Simulation summary

NbCo4Mo (C2/m) | r²SCAN | v_L (polycrystal) 5.669 km s⁻¹ | polycrystalline transverse sound velocity 2.828 km s⁻¹ | Debye temperature from elastic constants 404.3 K
InYGa (P-62m) | r²SCAN | mass density 6.602 g/cm³ | avg. NN distance r_NN 2.845 Å | length of lattice vector a 7.431 Å | cell length c 4.314 Å | average nearest-neighbor distance at the 9-coordinate Ga site 2.986 Å
MgCdCu3Al (P63mc) | WC | density of electronic states g(E) within roughly 0.4 eV on either side of the Fermi level 0.196 states/eV per atom
4H-Ag (P63/mmc) | MACE-MPA-0 (machine-learned potential) | average volume per atom 18.0 A^3/atom [experimental value: volume = 18.04 Å³/atom (diffraction)]
CoNiAgCu (Pmm2), -1% uniaxial strain parallel to [001] | LDA | average volume per atom 11.8 A^3/atom
Cu3PtZn (C2/c) | HSE06 | density of electronic states g(E) within roughly 0.2 eV on either side of the Fermi level 0.238 states/eV per atom
ordered Mg0.5Hg0.5GeAs2 (I-4) | PBEsol | single-crystal elastic constant C44 34.96 GPa | ν_VRH 0.307 | v_L (polycrystal) 4.088 km s⁻¹ | polycrystalline transverse sound velocity 2.157 km s⁻¹ | Debye temperature from elastic constants 245.9 K
AlCrRh4Ga2 (P4/mmm) | MACE-MPA-0 (machine-learned potential) | average volume per atom 13.9 A^3/atom
C6H8N2O2 (P21/c) | optB86b-vdW | theoretical bandgap 2.17 eV
La3Cu2O7 (I4/mmm) | HSE06 | theoretical bandgap 0.00 eV
C18H12N4 (P-1), under an applied pressure of 1 GPa | HSE06+D3(BJ) | conduction-band effective mass 1.03 m_e
BaPbCl4 (P4/mmm) | r²SCAN | Debye temperature from elastic constants 178.4 K
FePd7 (Fm-3m), (110) plane strained biaxially by +1.5% | r²SCAN | total magnetic moment per atom 0.74 μ_B/atom
Cu2GeSTe2 (Imm2), sheared by +1.5% between the [100] and [010] axes | r²SCAN | avg. NN distance r_NN 2.386 Å | minimum distance from Te to its nearest neighbors 2.548 Å | first-shell Te bond distance (max.) 2.618 Å
cotunnite hafnia (Pnma) | PBEsol | conduction-band effective mass 0.81 m_e
Ti2Ta2Ru2Co3Ni3 (R3m) | r²SCAN | average volume per atom 13.0 A^3/atom
TaPd2Cu (P4/mmm) | M06-SX | density of electronic states g(E) within roughly 0.2 eV on either side of the Fermi level 0.312 states/eV per atom | avg. Fermi velocity v_F 9.022 10⁵ m/s
Pd3Se4 (Fd-3m) | BEEF-vdW | average volume per atom 22.1 A^3/atom
In2B2PAs3 (Cm) | r²SCAN (remark: doubtful: the gap is so narrow that the bands may be crossed or inverted) | theoretical bandgap 0.05 eV
GaBN2 (P-6m2), under an applied pressure of 2 GPa | r2SCAN+D3(BJ) | theoretical bandgap 1.41 eV
NbAs2 (niobium diarsenide) (C2/m), starting from the C2/m structure | MACE-MPA-0 (machine-learned potential) | average volume per atom 18.1 A^3/atom [experimental value: volume = 18.01 Å³/atom (295 K, diffraction)]
brookite titania (Pbca), sheared by +4.5% between the [010] and [001] axes | PBEsol | conduction-band effective mass 1.79 m_e [experimental value: unstrained TiO2 (anatase, I41/amd): electron mass = 1 m_e (smallest effective mass, slightly oxygen-deficient)]
Nb2V2Pt (Pm), Pm-type order, 52% pairs of dissimilar atoms | revTPSS (remark: doubtful: it includes the strain energy of another functional's geometry) | relative energy vs. P2/m ordering -14.71 meV/atom
Ca2ZrS2Se2 (I4/mmm), under an applied pressure of 3 GPa | HSE06 | theoretical E_g (direct) 0.720 eV
CuPS3 (P42/mnm) | PBEsol | average volume per atom 20.4 A^3/atom
Sb2S3 (antimony sulfide) (R-3c), under an applied pressure of 0.5 GPa | HSEsol | onset of the high-absorption region (α ≥ 10/μm) 2.359 eV | optical reflectance for 589 nm light 34.83 % | refractive index at 589 nm 3.878 | k at 589 nm 0.075 | refractive index at 193 nm 1.301 | k at 193 nm 2.396 [experimental value: Sb2S3 (Pnma) at ambient pressure: refractive index = 3.308 (at 1550 nm, crystalline state, ellipsometry)]
ZrTa2C (Cmmm) | PBEsol | density of electronic states g(E) within roughly 0.2 eV on either side of the Fermi level 0.492 states/eV per atom | avg. Fermi velocity v_F 3.691 10⁵ m/s
Ag3Al5 (Cm), +2% biaxial (001) strain at constant perpendicular cell length | PBEsol | density of electronic states g(E) within roughly 0.2 eV on either side of the Fermi level 0.283 states/eV per atom | strain energy 8.988 meV/atom | ⟨σ_∥⟩ (tension positive) 4.153 GPa
Ca3CdO (Pm-3m) | r²SCAN | incompressibility 50 GPa
W4MoGe3 (I4/mcm) | PET-MAD-S 1.6 (machine-learned potential) | wavenumber of the lowest-lying optical phonon at the Brillouin zone centre (negative if imaginary) 81.78 cm^-1
Sr4In6O12S (I-43m) | r²SCAN | Hill shear modulus 12.47 GPa | VRH-averaged elastic modulus E 35.19 GPa | single-crystal elastic constant C11 76.83 GPa | single-crystal elastic constant C12 61.00 GPa | single-crystal elastic constant C44 16.90 GPa
RbKBrI (P4/mmm), +0.8% biaxial strain in the (110) plane | PBEsol | length of lattice vector a 4.907 Å | cell length c 7.090 Å | mass density 3.223 g/cm³ | avg. NN distance r_NN 3.453 Å | minimum distance from K to its nearest neighbors 3.453 Å | first-shell K bond distance (max.) 3.545 Å